At the AM05 level, rhombohedral LiBiO3 (R-3) shows a directionally averaged hole effective mass (harmonic mean) of 3.589 mₑ.
According to PBE, a (001)-oriented orthorhombic SrSnO3 surface (Pnma) (8.7 Å thick) has a surface energy per unit area of 1.07 J/m².
At the PBE level, N substituting for O (next to 2 Zr) in Ba2ZrTiO6 (P4mm) (1 in 24) shows a cell parameter a of 5.799 angstrom, a cell length c of 4.278 angstrom, an average of the 2 shortest interatomic distances from the doping site of 2.161 angstrom and a change in cell volume per atom of 0.720 %.
According to PET-OMat-S (machine-learned potential), anti-rutile Ti2N has an average volume per atom of 12.4 Å³/atom. Experiment gives it a volume of 12.37 Å³/atom (diffraction).
At the LDA level, A15 Nb3Si (Pm-3n) (remark: doubtful: the average over energy may be far from the value at the Fermi level itself, and can even change the other way) shows a density of states within about 0.4 eV of the Fermi energy of 1.003 states/eV per atom.
According to PBE, Mg2Zn4SSe5 (P3m1) has a calculated Eg of 1.48 eV.
According to PBEsol, a (0001)-oriented ilmenite-type ZnTiO3 surface (R-3) (18.4 Å thick) has an electron affinity of 3.32 eV.
According to MS2, a neutral Si vacancy (site 4 of 4) in Ge2Si (Pm) (24-atom cell, Si-rich) (remark: doubtful: it includes the strain energy of another functional's geometry) has a defect formation energy of 2.97 eV.
According to PET-OMAD-S (machine-learned potential), tetragonal In3P2As (I-4m2) has an elastic constant C44 of 39.01 GPa, a Poisson's ratio νH in the Hill approximation of 0.295, an isotropic aggregate VP of 4.451 km/s, a polycrystalline transverse sound velocity of 2.398 km/s and a Debye temperature ΘD from the average sound velocity of 267.9 K.
According to PET-OMAD-S (machine-learned potential), the (100) surface of PtIrSi2 (Pmn21) (3.5 Å film) has a surface energy per unit area of 1.62 J/m².
At the r2SCAN level, MnP-type WP (Pnma) shows a formation enthalpy of -0.38 eV/atom.
At the PBE level, a (010)-oriented orthorhombic TiRuO4 surface (Cmmm) (13.3 Å thick) shows a surface energy per unit area of 0.49 J/m².